Sc2Ni5B4 (Pbam); GGA-PBE; lattice constant a: 8.442 Å; cell parameter along the b axis: 9.257 Å; c-axis length: 2.900 Å
Pb8S2Se3Te3 (Pmm2), ε_[001] = +1%, uniaxial; SevenNet-l3i5 (machine-learned potential); energy relative to the unstrained structure: 0.490 meV atom⁻¹; uniaxial stress σ (positive in tension): 0.478 GPa
antiperovskite Fe3GaN, non-spin-polarized; GGA-PBEsol; calculated bandgap: 0.00 eV
TiAgAl2 (Fm-3m); PET-OMat-S (machine-learned potential); softest optical mode frequency at q = 0 (negative if unstable): 147.8 cm^-1
RuCoSi2 (P4/mmm), (001) in-plane biaxial strain of +3%; GGA-PBEsol; V/N: 11.9 Å³/atom
ZrS2 (Fm-3m); GGA-PBEsol; V/N: 19.8 Å³/atom
L12 TiAl3 (Pm-3m); GGA-PBE; V/N: 15.8 Å³/atom
MnNi4Co5 (P3m1), +3% uniaxial strain along [1-100], other dimensions held; GGA-PBEsol; total magnetic moment per atom: 0.94 Bohr magnetons per atom
NaKHgTe2 (P-4m2); PBE0; calculated bandgap: 1.16 eV
GeGa2Te4 (I-4m2); PET-OMat-S (machine-learned potential); E_form: -0.07 eV per atom
Ga3In2P5 (R3m); GFN1-xTB (tight binding); single-crystal elastic constant C44: 30.37 GPa; isotropic Poisson ratio (VRH): 0.294; calculated Vickers hardness (empirical relation): 5.131 GPa; polycrystalline longitudinal elastic wave velocity v_l: 5.294 km/s; transverse elastic wave velocity in the polycrystal: 2.858 km/s; Debye temperature derived from elastic moduli: 330.6 K
Fe2Pt3Ni3 (Pmm2), (001) in-plane biaxial strain of +1.6%; EAM (force field); V/N: 12.4 Å³/atom
Al6P5As (Pmm2); PET-OMat-S (machine-learned potential); softest optical mode frequency at q = 0 (negative if unstable): 81.80 cm^-1
WIrO6 (P4/mmm), +2.4% uniaxial strain along [001]; GGA-PBE; calculated bandgap: 0.00 eV
Hf3ZrO8 (P-43m); SevenNet-l3i5 (machine-learned potential) (remark: without LO-TO splitting); top zone-centre optical mode: 703 cm^-1
KNaMn4O8 (Pmmn); PBE+U; V/N: 13.5 Å³/atom
TiSi2O6 (C222), at the lattice parameters of GeSi2O6; HSE06; calculated direct band gap: 6.381 eV
TiSiO4 (P-3m1); PBEsol+U; electron effective mass: 1.34 mₑ
TiMoS4 (P-6m2), at a pressure of 6 GPa; optB88-vdW; DOS at the Fermi level: 0.295 states/eV per atom
delta-NbN; AM05; isotropic Poisson ratio (VRH): 0.333; polycrystalline longitudinal elastic wave velocity v_l: 7.779 km/s; transverse elastic wave velocity in the polycrystal: 3.896 km/s; Debye temperature derived from elastic moduli: 590.7 K [lab value: Poisson's ratio = 0.26 (sound velocity), Debye temperature = 363 K (calorimetric, heat capacity); NbN (hexagonal epsilon-NbN, P63/mmc): longitudinal speed of sound = 8.77 km/s (ceramic, 300 K, ultrasonic interferometry), transverse speed of sound = 4.91 km/s (ceramic, 300 K, ultrasonic interferometry)]
Pb2HfSnO6 (Pmm2), (010) in-plane biaxial strain of -2%; GGA-PBE; energy relative to the unstrained structure: 9.293 meV atom⁻¹; average in-plane stress (σ_xx + σ_yy)/2 (tensile > 0): -5.115 GPa
RuFeTe4 (P2/m), ε_[010] = +2%, uniaxial; GGA-PBEsol; V/N: 21.7 Å³/atom
TaNbO4 (Cmmm), at 8 GPa; AM05; mean density of states in a window of roughly ±0.2 eV centred on E_F: 0.443 states/eV per atom
SrCaHfIrO6 (I-4), uniaxial ε_[100] = +2.25%, ε_⊥ = 0; MACE-MPA-0 (machine-learned potential); energy relative to the unstrained structure: 4.513 meV atom⁻¹; uniaxial stress σ (positive in tension): 4.948 GPa
NbMo2S3Se3, two-dimensional (2D) nanosheet; GGA-PBE; lattice constant a: 3.322 Å; cell parameter along the b axis: 17.20 Å; ⟨d_NN⟩: 2.462 Å; thickness between the outermost atoms: 3.491 Å; shortest S–neighbor distance in the first coordination shell: 2.399 Å; largest S–ligand distance in the first coordination shell: 2.467 Å
soda niter (NaNO3), applied [0001]–[11-20] shear of +1.5%; LDA; energy relative to the unstrained structure: 0.204 meV atom⁻¹; τ: 0.307 GPa
La2Ba2CuO6 (I4/mmm); GGA-PBE (remark: doubtful); mean density of states in a window of roughly ±0.4 eV centred on E_F: 0.095 states/eV per atom
pyrochlore Cd2Ta2O7; GGA-PBEsol; density: 8.266 g cm⁻³; ⟨d_NN⟩: 2.046 Å; lattice constant a: 10.39 Å; average distance from the Ta site to its 6 nearest neighbors: 1.969 Å [lab value: a = 10.376 Å (cubic, romeite type)]
Sr2ScNbO6 (I4/m); WC; reciprocal of the direction-averaged inverse hole effective mass: 2.108 mₑ
Mg2SiGeO6 (R3), (0001) in-plane biaxial strain of +1%; LDA; ε_zz (z normal to the (0001) plane): -0.543 %
Li2FeTe2 (P-4m2), +1% biaxial strain in the (001) plane, other dimensions held; r²SCAN (remark: not the ground state); total magnetic moment per atom: 0.80 Bohr magnetons per atom
BaCaVO4 (I4mm); r²SCAN+rVV10; mean density of states in a window of roughly ±0.2 eV centred on E_F: 0.331 states/eV per atom; DOS spin polarization near E_F: 91.74 %; maximum site-projected spin moment: 0.956 μB